DFT results

crystal	symmetry	system	method	calculated energy band gap [eV]	measured
PbNb2O6	C2/m	+3% biaxial strain in the (001) plane	hybrid DFT (HSE06)	3.80	-
hexagonal close-packed titanium	-	under biaxial strain of +2.4% in the (10-10) plane, other dimensions fixed	hybrid DFT (HSE06)	0.00	unstrained Ti (P63/mmc): band gap 0 eV (a metal, no gap)
monoclinic BiBr2SbTe2	Pm	-	vdW-DF3-opt2	0.85	-
orthorhombic ordered SrNiSi0.5Ge2.5	Amm2	-	DFT (PBEsol)	0.00	-
tetragonal GaIn2Zr	I4/mmm	P = 1.5 GPa	hybrid DFT (HSE06)	0.00	-
rhombohedral Bi2CaO6Zr	R3	P = 3 GPa	r2SCAN0	5.26	-
L12 Pt3Sn	Pm-3m	-	optB88-vdW	0.00	-
orthorhombic Ca2MgRh2	Immm	-	hybrid DFT (HSE06)	0.00	-
tetragonal Ir6RuV	P4/mmm	-	LDA (VWN)	0.00	-
Ba2TlTaO6	Fm-3m	-	hybrid DFT (HSE06)	3.95	-
tetragonal Mn2Sc3Zn	P4/mmm	-	hybrid DFT (HSE06)	0.00	-
orthorhombic elemental phosphorus (P)	Amm2	biaxially strained by -2% in the (001) plane	revPBE0	2.16	unstrained P (orthorhombic black phosphorus (A17), Cmce): band gap 0.35 eV
trigonal ordered In0.25Al0.75Sb	P3m1	biaxially strained by +2% in the (11-20) plane	PBE0	1.78	-
monoclinic CSiSn	Cm	same cell size and shape as GeSiC	DFT (r2SCAN)	0.00	-
rhombohedral BaI6K2Sn	R3	under uniaxial strain of +1.6% in the [11-20] direction, other dimensions fixed	hybrid DFT (HSE06)	3.62	-
rhombohedral Mg3O8Sb2	R-3m	-	DFT (PBEsol)	1.40	-
trigonal FLi2O2Rh	P-3m1	-	r2SCAN50	7.57	-
L12 Pd3Pt	-	biaxially strained by -3% in the (001) plane	PBEsol+DMFT	0.00	-
trirutile zinc tantalate	-	-1.5% uniaxial strain parallel to [001]	DD-r2SCANH	5.05	unstrained ZnTa2O6 (Pbcn): band gap 4.36 eV
tetragonal AgAu	P4/nmm	-	r2SCAN+D4	0.00	-
tetragonal Al2InN3	I-4m2	+3% uniaxial strain parallel to [110]	DFT (PBEsol)	1.63	-
trigonal As2La3P	P-3m1	-	vdW-DF3-opt2	0.00	-
TaNbV2O10	Amm2	-	DD-PBE0+SOC	3.25	-
rhombohedral barium titanium oxide	-	biaxially strained by -0.8% in the (11-20) plane	hybrid DFT (HSE06)	3.85	unstrained BaTiO3 (P4mm): band gap 3.23 eV